DFT results

Task: estimate the DFT (LDA) result for Cd2ZnS2Se [I-4m2] (-1% biaxial strain in the (001) plane) (remark: without LO-TO splitting).
Answer: highest optical phonon frequency at Γ 316 cm-1

Task: estimate the PET-OMat-S+D3(BJ) (machine-learned potential) result for trigonal Al3As2Sb [P3m1] (remark: without LO-TO splitting).
Answer: highest optical phonon frequency at Γ 370 cm-1

Q: What does DFT (r2SCAN) give for LiCdBi [F-43m] (remark: without LO-TO splitting)?
A: The highest optical phonon frequency at Γ is 220 cm-1.

Q: What does SevenNet-l3i5 (machine-learned potential) give for trigonal MgMn2Te3 (magnesium manganese telluride) [P-3m1] (remark: without LO-TO splitting)?
A: The highest optical phonon frequency at Γ is 156 cm-1.

Task: estimate the PET-OMat-S (machine-learned potential) result for monoclinic IrCoSi2 (iridium cobalt silicide) [P21] (remark: without LO-TO splitting).
Answer: highest optical phonon frequency at Γ 412 cm-1

Experiment gives InN (F-43m) a highest zone-centre phonon of 457 cm⁻¹ (film, Raman scattering).
Q: What does DFT (r2SCAN) give for rock-salt InN [Fm-3m] (cell parameters taken from ScN) (remark: without LO-TO splitting)?
A: The highest optical phonon frequency at Γ is 385 cm-1.

Q: What does MACE-MPA-0 (machine-learned potential) give for trigonal Al3BGa2N6 [P3m1] (remark: without LO-TO splitting)?
A: The highest optical phonon frequency at Γ is 1031 cm-1.

Task: estimate the DFT-PBE result for tetragonal Hg2PbS2Se [I-4m2] (remark: without LO-TO splitting).
Answer: highest optical phonon frequency at Γ 233 cm-1

As measured, unstrained Sn (β-Sn, I41/amd) has a highest zone-centre phonon of 132.5 cm⁻¹ (Γ5 mode, neutron scattering).
Q: What does PET-OMat-S (machine-learned potential) give for lonsdaleite-type Sn ((11-20) biaxial strain, ε∥ = -3%, ε⊥ = 0) (remark: without LO-TO splitting)?
A: The highest optical phonon frequency at Γ is 196 cm-1.

Q: What does GFN1-xTB (tight binding) give for In7P5As2 [C2] (C2 order with 48% unlike pairs) (remark: without LO-TO splitting)?
A: The highest optical phonon frequency at Γ is 348 cm-1.

When Si0.5Ge0.5 (diamond-type random alloy, Fd-3m) is measured, the highest zone-centre phonon is 490 cm⁻¹ (film, 300 K, Raman scattering).
Q: What does Tersoff (force field) give for 2H-Si0.5Ge0.5 ((10-10)-plane biaxial strain: +1.6%) (remark: without LO-TO splitting)?
A: The highest optical phonon frequency at Γ is 441 cm-1.

Task: estimate the SevenNet-0+D3(BJ) (machine-learned potential) result for tetragonal ordered Hf0.5Zr0.5O2 [P-4m2] (remark: without LO-TO splitting).
Answer: highest optical phonon frequency at Γ 640 cm-1

Task: estimate the EAM (force field) result for cubic WCu intermetallic [Pm-3m] (remark: without LO-TO splitting).
Answer: highest optical phonon frequency at Γ 232 cm-1

Q: What does SevenNet-0 (machine-learned potential) give for trigonal CoNi2Ge6 (cobalt nickel germanide) [P-3m1] (remark: without LO-TO splitting)?
A: The highest optical phonon frequency at Γ is 236 cm-1.

Measurements on unstrained Se (chain-structured selenium, P3121) find a highest zone-centre phonon of 236 cm⁻¹ (powder, Raman spectroscopy).
Q: What does DFT (LDA) give for trigonal Se (+2.25% [1-100]/[0001] shear strain) (remark: without LO-TO splitting)?
A: The highest optical phonon frequency at Γ is 200 cm-1.

Task: estimate the PET-OMAD-S (machine-learned potential) result for monoclinic ordered Ta0.375Nb0.625N [Pm] (remark: without LO-TO splitting).
Answer: highest optical phonon frequency at Γ 662 cm-1

As measured, AlN (F-43m) has a highest zone-centre phonon of 646 cm⁻¹ (film, infrared spectroscopic ellipsometry).
Task: estimate the DFT-PBE result for wurtzite AlN ((11-20) biaxial strain, ε∥ = -4.5%, ε⊥ = 0) (remark: without LO-TO splitting).
Answer: highest optical phonon frequency at Γ 783 cm-1

Q: What does MACE-MPA-0 (machine-learned potential) give for CdGaS2Cl [P2/m] (remark: without LO-TO splitting)?
A: The highest optical phonon frequency at Γ is 356 cm-1.

Task: estimate the DFT-PBEsol result for tetragonal Ba2HfO4 (barium hafnium oxide) [I4/mmm] (-3% [001] uniaxial strain) (remark: without LO-TO splitting).
Answer: highest optical phonon frequency at Γ 597 cm-1

Q: What does PET-OMat-S (machine-learned potential) give for monoclinic HgSeSnTe [Pm] (remark: without LO-TO splitting)?
A: The highest optical phonon frequency at Γ is 113 cm-1.

Task: estimate the DFT-PBE result for trigonal Ba2FN [P-3m1] ((0001) biaxial strain, ε∥ = +4.5%, ε⊥ = 0) (remark: without LO-TO splitting).
Answer: highest optical phonon frequency at Γ 370 cm-1

Q: What does rev-vdW-DF2 give for 1T-PtSe2 [P-3m1] (-2% uniaxial strain along [0001]) (remark: without LO-TO splitting)?
A: The highest optical phonon frequency at Γ is 220 cm-1.

When O3PbTi (P4mm) is measured, the highest zone-centre phonon is 794 cm⁻¹ (tetragonal, single crystal, A1(LO3) mode, Raman).
Task: estimate the DFT-PBEsol result for tetragonal O3PbTi [P4mm] (remark: without LO-TO splitting).
Answer: highest optical phonon frequency at Γ 653 cm-1

Task: estimate the MACE-MPA-0 (machine-learned potential) result for InAlAsBi [P3m1] (remark: without LO-TO splitting).
Answer: highest optical phonon frequency at Γ 267 cm-1